PtZr6Sb2 (space group P-62m)
functional: DFT (r2SCAN)
formation energy per atom: -0.82 eV per atom

Sr2CdP2O8 (01-18) surface (space group R3)
functional: DFT (r2SCAN)
surface energy: 0.71 J/m^2

palmierite-type Ba3Nb2O8 (space group R-3m)
functional: r2SCAN+rVV10
atomic volume: 17.1 Å³/atom
observed: volume 17.29 Å³/atom (diffraction)

Zn13Tb4 (space group Im-3m)
functional: DFT (r2SCAN)
ρ: 7.95 g/cc
energy above the convex hull of competing phases: 89 meV/atom
N(E_F): 0.61 per eV per atom

Al5Cu2Li3S10 (space group Pna2_1)
functional: DFT (r2SCAN)
m*_DOS,e: 0.48 m₀
m*_DOS,h: 2.75 m₀
minimum energy separation to the next conduction band for states near the CBM: 0.00 eV
m*_e along the lightest axis: 0.32 m₀
electron effective mass in the heaviest direction: 0.67 m₀
absolute CBM offset between spin channels: 0.00 eV

CaNdGa3O7 (space group P21)
functional: hybrid DFT (HSE06)
remark: without spin-orbit coupling
smallest vertical energy difference, up to 5 eV, between the electron band and the next band near the conduction band edge in HSE06: 1.46 eV

ZnMg2F6 (110) surface (space group P4_2/mnm)
functional: DFT (r2SCAN)
surface energy: 0.70 J/m^2

Hg2Mg2Ag3Tl5Na2S14 (100) surface (space group C222)
functional: DFT (r2SCAN)
E_vac − E_VBM: 5.11 eV

Li3Na3Sb2 (112) surface (space group P-4m2)
functional: r2SCAN+rVV10
surface energy: 0.56 J/m^2

TaLaCaO4F2 (space group P-1)
functional: HSEsol
magnetization M: 0.00 μB per atom

AgAc3SiSe7 (space group P6_3), start: r²SCAN
functional: GW (G₀W₀@r2SCAN)
calculated E_g: 2.99 eV

Tl3Si26 (space group P-3m1)
functional: r2SCAN+rVV10
atomic volume: 21.2 Å³/atom